Calculations on Nb2Os3Sn2 (space group R3m) (-2% uniaxial strain along [0001]) with PET-OMat-S+D3(BJ) (machine-learned potential) yield an average volume per atom of 18 Å³ per atom.
With r2SCAN meta-GGA, we obtain for orthorhombic Sc4Bi3Se (space group No. 65) (P2/m order) an average volume per atom of 26 Å³ per atom.
With rVV10, we obtain for orthorhombic C6H6N2O2 (space group No. 33) (at 2 GPa) an average volume per atom of 8 Å³ per atom. Experiment gives C6H6N2O2 (Pna21) at ambient pressure a volume of 9.22 Å³/atom (100 K, diffraction).
Calculations on orthorhombic Pd3ZnO6 (space group No. 65) (-1% uniaxial strain along [010]) with r2SCAN meta-GGA yield an average volume per atom of 11 Å³ per atom.
With mBEEF, we obtain for Ge3SnSe2Te2 (space group P4mm) (+1.6% uniaxial strain along [110]) an average volume per atom of 27 Å³ per atom.
With CHGNet 0.3.0+D3(BJ) (machine-learned potential), we obtain for hexagonal N (elemental nitrogen) (space group No. 194) an average volume per atom of 21 Å³ per atom.
With r2SCAN meta-GGA, we obtain for In3GaTe3Se (space group Cm) (+1.5% uniaxial strain along [010]) an average volume per atom of 28 Å³ per atom.
With DFT (PBEsol), we obtain for orthorhombic Ga4PAsSb2 (space group No. 38) (at 1 GPa) an average volume per atom of 24 Å³ per atom.